Computed values

KAlTeSe in #15 was studied in r2SCAN+rVV10, where its cell volume per atom equals 31.3 A^3/atom.
Within r2SCAN+rVV10, Cs2NiTe2S in P-1 is found to have a cell volume per atom of 34.2 A^3/atom.
La₂MgO₄ in #64 was studied in r2SCAN, where its cell volume per atom equals 13.7 A^3/atom.
Li₃LaPt₂In₂ in #166 was studied in r2SCAN, where its cell volume per atom equals 20.1 A^3/atom.
Within r2SCAN, Pb₂SbF₇ in #36 is found to have a cell volume per atom of 16.1 A^3/atom.
Within r2SCAN, CsTaF6 in R-3 is found to have a cell volume per atom of 18.1 A^3/atom.
Within r2SCAN, Al₃SiCN₃ in #36 is found to have a cell volume per atom of 10.4 A^3/atom.
Within r2SCAN+rVV10, Ti₂MoHg in #123 is found to have a cell volume per atom of 16.9 A^3/atom.
Experiment gives Tm2O2S (P-3m1) a volume of 15.83 Å³/atom (diffraction). Tm₂O₂S in #164 was studied in r2SCAN+rVV10, where its cell volume per atom equals 15.4 A^3/atom.
Within r2SCAN, CoNi3Pt2 in P2/c is found to have a cell volume per atom of 12.4 A^3/atom.
When KMgF3 (Pm-3m) is measured, the volume is 12.67 Å³/atom (diffraction). perovskite KMgF₃ was studied in r2SCAN+rVV10, where its cell volume per atom equals 12.4 A^3/atom.
Within r2SCAN, ordered Sn₀.₇Ge₀.₃O₂ in #13 is found to have a cell volume per atom of 11.0 A^3/atom.
K₂Nb₄WO₉ in #99 was studied in r2SCAN, where its cell volume per atom equals 12.7 A^3/atom.
CaO₂ in #5 (treated as non-magnetic) was studied in r2SCAN, where its cell volume per atom equals 12.5 A^3/atom.
Er₂TiTa₂Si₄ in #62 was studied in r2SCAN, where its cell volume per atom equals 17.5 A^3/atom.
Within r2SCAN, Sr2PtO4 in Pbam is found to have a cell volume per atom of 14.3 A^3/atom.
Zn₄Se₃Cl₂ in #119 was studied in r2SCAN+rVV10, where its cell volume per atom equals 22.9 A^3/atom.
SrHf₂₀Se₁₂ in #166 was studied in r2SCAN, where its cell volume per atom equals 21.1 A^3/atom.
Mn₁₃V₂O₃₀ in #148 was studied in r2SCAN+U+rVV10, where its cell volume per atom equals 11.9 A^3/atom.
Within r2SCAN, Ba₃ZnO₄ in #167 is found to have a cell volume per atom of 18.6 A^3/atom.
AuAl₁₅Ti₈O₄₀ in #6 was studied in HSE06, where its cell volume per atom equals 10.4 A^3/atom.
BiZn2O3(OH)3 in P21/m was studied in r2SCAN+rVV10, where its cell volume per atom equals 10.2 A^3/atom.
NaV8S10 in Pmm2 was studied in r2SCAN, where its cell volume per atom equals 17.4 A^3/atom.
When SiC (R3m) is measured, the volume is 10.33 Å³/atom (diffraction). Within r2SCAN, SiC in #156 is found to have a cell volume per atom of 10.5 A^3/atom.
Within r2SCANh, Cu₁₂Hg₅CdIn₁₁BS₃₀ in #1 is found to have a cell volume per atom of 21.5 A^3/atom.
Within r2SCAN+U, SrV₁₁As₈O₃₅ in #75 is found to have a cell volume per atom of 13.9 A^3/atom.
As measured, AgAsSe2 (R-3m) has a volume of 22.54 Å³/atom (diffraction). Within r2SCAN+rVV10, AgAsSe₂ in #2 is found to have a cell volume per atom of 24.7 A^3/atom.
Within r2SCAN+U, Ti₇V₈SiO₂₈ in #1 is found to have a cell volume per atom of 12.0 A^3/atom.
Within r2SCAN+rVV10, Hg₆SiAs₂Te₂F₆ in #156 is found to have a cell volume per atom of 24.6 A^3/atom.
TiVO₄ in #51 was studied in r2SCAN+rVV10, where its cell volume per atom equals 11.1 A^3/atom.
Within r2SCAN+rVV10, ScInSe₂ in #166 is found to have a cell volume per atom of 27.1 A^3/atom.
Within r2SCAN, ZnSc₃InGa₄TiO₁₅ in #12 is found to have a cell volume per atom of 11.8 A^3/atom.